Compound & Space group & Case & Method & Remark & Result & lab value \\
\hline
orthorhombic CdP$_{2}$ & - & at 2 GPa & HSE06 & - & effective mass of electrons 0.48 m_e & - \\
C2H6Zn & P21/c & at 8 GPa & PET-OMat-S+D3(BJ) (machine-learned potential) & - & lowest Γ-point phonon frequency excluding acoustic modes (imaginary reported as negative) 77.84 1/cm & - \\
Al5Ga2P6As & R3m & - & HSE06 & - & mean atomic volume 20.8 A^3/atom & - \\
WMo2TaO8 & P2/m & +2.25% shear strain between [100] and [001] & HSE06 & - & electronic density of states near the Fermi level (within about 0.4 eV) 0.250 states/eV per atom & - \\
HfVNi$_{4}$Si$_{4}$ & Cmmm, #65 & - & r²SCAN & doubtful: a missing or small moment may come from starting with too little spin, or none & E$_{form}$ -0.56 eV atom⁻¹ & - \\
Zr$_{3}$NbMg$_{2}$C$_{2}$ & P3m1, #156 & P3m1 configuration, 17% heteroatomic pairs & HSE06 & - & calculated E$_{gap}$ 0.00 eV & - \\
Ga$_{2}$TeSe & Ima2, #46 & +1.5% (001) biaxial strain & MACE-MPA-0 (machine-learned potential) & - & mean atomic volume 27.7 A^3/atom & - \\
ZrNbMn$_{4}$ & F$\bar{4}$3m, #216 & up-up-down-down spin configuration & rev-vdW-DF2 & doubtful: it includes the strain energy of another functional's geometry & energy difference ΔE with respect to the FM-initialised solution 17.87 meV per Mn atom & - \\
CaCoIn & Pnma & - & r²SCAN & - & electronic density of states near the Fermi level (within about 0.4 eV) 0.991 states/eV per atom & - \\
3R graphite (C) & - & -0.5% uniaxial deformation along [11$\bar{2}$0] & r2SCAN+rVV10 & - & reflectance (589 nm) 27.36 %; real part of the complex refractive index at 589 nm 2.533; extinction coefficient at 589 nm 1.211; real part of the complex refractive index at 193 nm 0.833; extinction coefficient at 193 nm 0.646 & unstrained C (diamond, Fd-3m): refractive index 2.419 (298 K) \\
Hg$_{2}$Cd$_{2}$S$_{3}$Se & Pmm2, #25 & - & PBEsol & - & E$_{form}$ -0.39 eV atom⁻¹ & - \\
Ba2LaRuO6 & R-3 & +0.8% uniaxial strain along [1-100] & PBEsol & - & mean atomic volume 15.4 A^3/atom & unstrained Ba2LaRuO6 (P-1): volume 15.59 Å³/atom (diffraction) \\
HfFe$_{6}$Ir & P4/mmm, #123 & - & PBEsol & - & mean atomic volume 12.5 A^3/atom & - \\
NbMo$_{2}$O$_{8}$ & P$\bar{3}$m1, #164 & at the lattice parameters of CrMo$_{2}$O$_{8}$ & HSE06 & - & electronic density of states near the Fermi level (within about 0.4 eV) 0.198 states/eV per atom & - \\
TiV$_{2}$N & P4/nmm, #129 & - & PET-OMat-S (machine-learned potential) & without LO-TO splitting & highest-frequency Γ mode without LO–TO splitting 611 1/cm & - \\
As$_{2}$Te$_{5}$ & C2/m, #12 & +1% (100) biaxial strain & rev-vdW-DF2 & - & electronic density of states near the Fermi level (within about 0.2 eV) 0.167 states/eV per atom; E(ε) − E(0) 1.622 meV per atom; direction-averaged in-plane stress σ$_{ip}$ (positive for tension) 0.810 GPa & - \\
C$_{2}$HgN$_{2}$ & I$\bar{4}$2d, #122 & - & HSE06+D3 & - & directionally averaged hole effective mass (harmonic mean) 2.277 m_e & - \\
Ca2ScPt7P3 & I-4m2 & - & r2SCAN+SOC & - & electronic density of states near the Fermi level (within about 0.4 eV) 0.295 states/eV per atom & - \\
rhombohedral BiAlO$_{3}$ & R3c, #161 & -1% (10$\bar{1}$0) biaxial strain & G0W0+BSE & - & index of refraction at 589 nm (excitons included) 2.546 & - \\
Ga5In3N5As3 & Pm & - & PBEsol & - & calculated density 6.034 g/cc; average nearest-neighbor distance ⟨d$_{NN}$⟩ 1.990 Å; cell length a 7.594 Å; unit-cell edge length b 3.421 Å; lattice parameter c 10.46 Å; lattice angle β of the conventional cell 90.34 degrees & - \\
C4H12F4O2Se2Sn2 & P-1 & +1.2% uniaxial strain along [100] & HSE06+D3 & doubtful: the cell may not be fully relaxed & effective mass of electrons 1.29 m_e & - \\
ZrS & P4/nmm & - & LDA & - & electronic density of states near the Fermi level (within about 0.2 eV) 0.580 states/eV per atom; average Fermi velocity 5.899 10⁵ m/s & - \\
C$_{8}$H$_{10}$ & Pbca, #61 & -4.5% biaxial (100) strain at constant perpendicular cell length & rVV10 & - & lowest Γ-point phonon frequency excluding acoustic modes (imaginary reported as negative) 16.53 1/cm & - \\
Nb3Hf2Ta3C8 & P2/m & - & vdW-DF2 & - & electronic density of states near the Fermi level (within about 0.4 eV) 0.318 states/eV per atom & - \\
Ni$_{2}$CoAl$_{5}$ & Imm2, #44 & - & HSE06 & - & calculated E$_{gap}$ 0.00 eV & - \\
Cu$_{2}$RhAl$_{3}$ & P4/mmm, #123 & - & BEEF-vdW & - & E$_{form}$ -0.48 eV atom⁻¹ & - \\
K$_{6}$AsBi & P$\bar{6}$m2, #187 & +0.5% (10$\bar{1}$0) biaxial strain & SCAN+rVV10 & - & calculated E$_{gap}$ 0.35 eV & - \\
HfNi$_{4}$Cd & F$\bar{4}$3m, #216 & - & SevenNet-l3i5 (machine-learned potential) & - & lowest Γ-point phonon frequency excluding acoustic modes (imaginary reported as negative) 106.9 1/cm & - \\
Ru$_{12}$AlSi$_{3}$ & P4/mmm, #123 & - & HSE06 & - & E$_{form}$ 0.05 eV atom⁻¹ & - \\
C8H8O2Te2 & P-1 & -1% biaxial strain in the (001) plane & rVV10 & - & mean atomic volume 11.3 A^3/atom & - \\
BaPtSi$_{3}$ & I4mm, #107 & -3% (001) biaxial strain & revTPSS & - & mean atomic volume 18.5 A^3/atom & - \\
OsF$_{2}$I$_{2}$ & Cmmm, #65 & - & r2SCAN+rVV10 & - & E$_{form}$ -1.11 eV atom⁻¹ & - \\